Simulation summary

According to PET-OMAD-S (machine-learned potential), monoclinic Ge3Si3N8 in No. 6 has a formation enthalpy of -0.7 eV per atom.
According to r2SCAN meta-GGA, the α-cristobalite-like CO2 (100) surface (4.0 Å thick film) has an E_vac − E_VBM of 8.4 eV.
At the GGA-PBEsol level, rutile MgF2 shows an average volume per atom of 11 Å^3/atom. When it is measured, the volume is 10.73 Å³/atom (diffraction).
According to GGA-PBEsol, the zinc-blende GaN (110) surface (6.4 Å thick film) has a CBM depth below vacuum of 4.3 eV. In experiments on GaN (P63mc), the electron affinity is 4.1 eV.
At the GGA-PBEsol level, the (11-20) surface of AgCrS2 in R3m (5.2 Å film) shows a surface energy γ of 0.8 J/m2.
At the GGA-PBEsol level, monoclinic VNbTa2O10 in No. 6 shows a lattice constant a of 3.899 angstrom, a b of 3.786 angstrom, a unit-cell edge length c of 12.67 angstrom and a lattice parameter β (conventional cell) of 90.06 °.
According to DFT-LDA, the monoclinic BaTeO3 (001) surface in No. 11 (6.8 Å thick film) (remark: doubtful: it includes the strain energy of another functional's geometry) has a surface energy γ of 0.3 J/m2.
At the LAK level, a neutral Hg vacancy (V_Hg) in rhombohedral InHg in No. 166 (Hg-rich case, periodic cell with 32 atoms) (remark: doubtful: it includes the strain energy of another functional's geometry) shows an E_form of -0.5 eV.